At the PET-OMat-S (machine-learned potential) level, K2NiF4-type NiLa2O4 shows a volume of 13.7 Å^3/atom. In the lab, NiLa2O4 (I4/mmm) shows a volume of 13.61 Å³/atom (diffraction). At the GAM level, Y4CoIrPd in P2/m shows a volume of 23.2 Å^3/atom. At the MACE-MPA-0 (machine-learned potential) level, L10 PtV shows a volume of 14.3 Å^3/atom. Measurements on it find a volume of 14.08 Å³/atom (diffraction). According to vdW-DF-C09, rhombohedral As2Te3 ((0001) in-plane biaxial strain of +1.5%) has a volume of 28.5 Å^3/atom. In the lab, unstrained As2Te3 (C2/m) shows a volume of 28.47 Å³/atom (diffraction).